Computed values

When B2NAs (P-4m2) (+1.5% uniaxial strain along [110]) is calculated with HSE06 hybrid DFT, the calculated energy band gap is 0.7 eV. We ran r2SCAN meta-GGA on WIr2Ti (No. 123) (remark: without LO-TO splitting) and found that its highest optical phonon frequency at Γ is 271 cm⁻¹. We ran RPBE on W3Ta (P42/mmc) (on the lattice of W3Mo) and found that its calculated energy band gap is 0.0 eV. When ZrS (P-6m2) (on the lattice of TiS) is calculated with PET-OMAD-S (machine-learned potential), the lowest ω_opt(Γ) (< 0 if imaginary) is 448.4 cm⁻¹. We ran GGA-PBEsol on rhombohedral Al4C3 (at a pressure of 8 GPa) and found that its V/N is 11 Å³ per atom. In the lab, Al4C3 (R-3m) at ambient pressure shows a volume of 11.42 Å³/atom (diffraction). When NbCu (No. 194) is calculated with r2SCAN+SOC (remark: doubtful), the electronic DOS in a window of about ±0.2 eV centered on the Fermi energy is 0.521 states/eV per atom and the Fermi-surface average of v_F is 2.962 10⁵ m/s. We ran GGA-PBEsol on LiZnP (No. 216) and found that its lattice parameter along the a axis is 5.674 angstrom, its ρ is 3.756 g/cm^3, its average nearest-neighbour interatomic distance is 2.457 angstrom and its average distance from P to its 8 nearest neighbors is 2.457 angstrom. Experiment gives it a = 5.779 Å (experimental value quoted from Pearson's Handbook). When HfRuPdSi2 (I-4m2) (on the lattice of HfRuNiSi2) is calculated with GGA-PBEsol, the calculated energy band gap is 0.0 eV. When YGaN2 (P3m1) (-2.25% biaxial strain in the (11-20) plane, other dimensions held) is calculated with mBJ (remark: doubtful), the hole eff. mass (directional harmonic avg.) is 2.425 m₀. When zinc-blende InP (No. 216) ((111) in-plane biaxial strain of +1%) is calculated with DFT-LDA, the V/N is 25 Å³ per atom. Experiment gives unstrained InP (F-43m) a volume of 25.41 Å³/atom (diffraction). We ran PET-OMAD-S+D3(BJ) (machine-learned potential) on cubic KTaO3 ((001) in-plane biaxial strain of -2%) and found that its strain energy per atom is 16.75 meV per atom and its mean in-plane stress (negative in compression) is -11.33 GPa. We ran PBE+rVV10L on MgZnO2 (No. 115) ((100) biaxial strain, ε_∥ = +2%, ε_⊥ = 0) and found that its CBM effective mass is 0.25 m₀.